Pt2Ho5Te2 (space group Cmcm), neutral Pt vacancy, platinum-rich environment by r2SCAN meta-GGA -> formation enthalpy 3.58 eV
V6Sr8O19 (space group Amm2) by r2SCAN meta-GGA -> heat of formation -3.00 eV/atom
InLa2O2 (space group I4/mmm) by r2SCAN meta-GGA -> elongation of the equilibrium crystal shape 1, degree of flatness of the equilibrium particle shape 1.219, ⟨γ⟩_Wulff 0.70 J m-2, formation energy of a 5-nanometer particle -2.520 eV/atom
NbP (niobium phosphide) (space group I41md) by DFT (PBEsol) -> bulk modulus B 203 GPa; vs experiment: bulk modulus = 207 GPa (synchrotron XRD in a diamond anvil cell)
Ta2TiSe7 (space group C2/m) by r2SCAN+D4 -> volume 22.1 A^3/atom
ordered Ba1.5Ca1.5MoN4 (space group P212121) by HSE06 hybrid DFT -> theoretical smallest direct band-gap energy E_g,dir 3.30 eV
AlCu3Se4 (space group I-42m) by r2SCAN meta-GGA -> crystallographic density D_x 5.29 g/cm³, E_hull (compound itself excluded from the hull) 2 meV atom⁻¹, cohesive energy of the solid 3.66 eV/atom, D(E_F) 0.75 per eV per atom
Li2In (space group Cmcm) by r2SCAN meta-GGA -> ⟨γ⟩_Wulff 0.685 J m-2, percentage of total facet area from the dominant form in the equilibrium morphology 32 %, degree of flatness of the equilibrium particle shape 1.19, elongation of the equilibrium crystal shape 1.06, sphericity of the equilibrium crystal shape 0.95, formation energy of a 5-nanometer particle -0.255 eV/atom
Al4Mg8La(111) surface (space group I4/mmm) by r2SCAN meta-GGA -> γ_surf 0.83 J m-2
ScCaSb (space group P4/nmm) by r2SCAN+rVV10 -> bulk modulus B 54 GPa
Cu3PdLa4 (space group Pmm2) by r2SCAN meta-GGA -> crystallographic density D_x 7.00 g/cm³, E_hull (compound itself excluded from the hull) 16 meV atom⁻¹, cohesive energy of the solid 4.26 eV/atom, D(E_F) 0.83 per eV per atom
RuMgLa2O6 (space group R-3) by r2SCAN meta-GGA -> theoretical bandgap energy 0.43 eV
FeAlSi2 (space group Cmcm), dilute Pb solute by r2SCAN meta-GGA -> dilute heat of solution of Pb 2.73 eV, Pb dissolution enthalpy under solute-saturated conditions 2.73 eV, lattice volume change per dissolved lead atom 11.7 Å³
BaCu2SnSe4 (copper barium tin selenide) (space group Ama2), neutral Cu vacancy, copper-rich environment by r2SCAN meta-GGA -> formation enthalpy 0.32 eV
SrCaSn (space group Pnma) by HSE06 hybrid DFT -> theoretical smallest direct band-gap energy E_g,dir 0.67 eV, theoretical E_gap with SO coupling 0.63 eV, crystallographic density D_x 3.87 g/cm³, E_hull (compound itself excluded from the hull) -35 meV atom⁻¹
Ga2ZnSiAs4 (space group I-42m) by r2SCAN meta-GGA -> net magnetization 0.00 μB per atom
Ni4LaSb3O12(-111) surface (space group P1) by r2SCAN meta-GGA -> γ_surf 0.99 J m-2
InN (indium nitride), (10-10) facet by RPBE -> DFT-RPBE COOH adsorption energy -1.74 eV
Li3TaO4 (lithium orthotantalate) (space group P2/c) by r2SCAN meta-GGA -> net magnetization 0.00 μB per atom
ordered AgInTe0.5S1.5 (space group C2) by r2SCAN meta-GGA -> net magnetization 0.00 μB per atom
DyTbC4 (space group C2/m) by r2SCAN meta-GGA -> rigidity modulus 47 GPa, elastic modulus (E) 124 GPa
MgK2Se2 (space group Ibam) by HSE06 hybrid DFT -> theoretical bandgap energy 3.41 eV
stannite Cu2HgSiTe4 (space group I-42m) by DFT (PBEsol) -> volume 27.3 A^3/atom
Mg2NiIrO6 (space group R3), neutral O vacancy by r2SCAN meta-GGA -> net magnetic moment of the vacancy supercell relative to the pristine supercell -2 μ_B